{"formula": "Nb₂Ru", "sg": "P3̄m1, #164", "xc": "vdW-DF-cx+SOC", "density of states within about 0.2 eV of the Fermi level [states/eV per atom]": 0.501}
{"formula": "half-Heusler GeNiZr", "case": "+3% biaxial strain in the (001) plane, other dimensions held", "xc": "SG4", "lowest optical phonon at the zone centre (negative if imaginary) [cm⁻¹]": 189.5}
{"formula": "Au₂Mo₃", "sg": "I4/mmm, #139", "xc": "PET-OMAD-S (machine-learned potential)", "remark": "without LO-TO splitting", "highest zone-center phonon [cm⁻¹]": 239}
{"formula": "FTeY", "sg": "Cmcm, #63", "xc": "LDA", "hole mass (harmonic mean over directions) [m_e]": 0.384}
{"formula": "alpha-PbO2-type stannic oxide", "xc": "vdW-DF3-opt2", "theoretical smallest direct gap [eV]": 1.080, "lab value": "SnO2 (Pbcn): band gap 3.74 eV (film, optical transmission)"}
{"formula": "scandium tribromide", "sg": "R3̄, #148", "xc": "r²SCAN+D3(BJ)", "lattice constant a [Å]": 6.668, "lattice constant c [Å]": 18.82, "density [g/cm³]": 3.914, "mean distance to the nearest neighbour [Å]": 2.646, "mean distance from Br to its 2 nearest neighbours [Å]": 2.646, "lab value": "a = 6.656, c = 18.803 Å (BiI3 type), density 3.914 g/cm³"}
{"formula": "CuInCl4", "sg": "I-4", "xc": "PET-OMAD-S (machine-learned potential)", "volume [Å³ per atom]": 27.4}
{"formula": "Mg2HgZn3S6", "sg": "P3m1", "xc": "PBEsol", "volume [Å³ per atom]": 21.3}
{"formula": "In2AlSb3", "sg": "Cm", "xc": "rev-vdW-DF2", "formation energy [eV per atom]": 0.02}
{"formula": "YCrF6", "sg": "R-3", "xc": "PBEsol+U", "largest spin moment on one atom [μB]": 2.878}
{"formula": "CaCl₆CsLa", "sg": "P312, #149", "xc": "DSH", "theoretical smallest direct gap [eV]": 9.386}
{"formula": "Ba₄MgSe₅", "sg": "R3̄m, #166", "xc": "PET-OMAD-S (machine-learned potential)", "formation energy [eV per atom]": -1.82}
{"formula": "CsCuF₅", "sg": "Immm, #71", "xc": "PET-MAD-S 1.6 (machine-learned potential)", "formation energy [eV per atom]": -1.91}
{"formula": "Ga₂Hf₂La", "sg": "I4/mmm, #139", "xc": "HSE06", "density of states within about 0.2 eV of the Fermi level [states/eV per atom]": 0.797}
{"formula": "Al₃Ga₄InP₈", "sg": "R3m, #160", "xc": "PET-OMat-S (machine-learned potential)", "volume [Å³ per atom]": 21.5}
{"formula": "Rb2SeCl4IBr", "sg": "I4mm", "xc": "HSE06", "theoretical band gap [eV]": 2.38}
{"formula": "N₂SeSnV₄", "sg": "P6̄m2, #187", "xc": "LDA+U", "remark": "doubtful", "volume [Å³ per atom]": 12.6}
{"formula": "MgNb₂Sc", "sg": "P4/mmm, #123", "xc": "HSE06", "bulk modulus [GPa]": 105}
{"formula": "NNbO₂Pb", "sg": "I4cm, #108", "xc": "PBEsol", "elastic constant C13 [GPa]": 91.59, "elastic constant C33 [GPa]": 116.7, "elastic constant C44 [GPa]": 64.19, "Poisson's ratio (Hill average)": 0.272, "longitudinal speed of sound in a polycrystal [km/s]": 4.954, "transverse speed of sound in a polycrystal [km/s]": 2.774}
{"formula": "fluorite-type copper dialuminide", "sg": "Fm3̄m, #225", "xc": "PET-OMat-S (machine-learned potential)", "volume [Å³ per atom]": 16.0, "lab value": "CuAl2 (I4/mcm): volume 14.96 Å³/atom (diffraction)"}
{"formula": "CaF2-type nickel disilicide", "case": "+0.75% biaxial strain in the (110) plane", "xc": "HISS", "volume [Å³ per atom]": 12.8, "lab value": "unstrained NiSi2 (Fm-3m): volume 13.17 Å³/atom (diffraction)"}
{"formula": "Cd₄SSe₂Te", "sg": "R3m, #160", "xc": "r2SCAN", "remark": "without LO-TO splitting", "highest zone-center phonon [cm⁻¹]": 272}
{"formula": "Mn₂Sb₂Yb", "sg": "P3̄m1, #164", "xc": "PBEsol", "magnetic moment [μB per atom]": 0.00}
{"formula": "pentacopper silicide", "sg": "P6̄2m, #189", "case": "-3% uniaxial strain along [11-20]", "xc": "HSE06", "remark": "without LO-TO splitting", "highest zone-center phonon [cm⁻¹]": 278}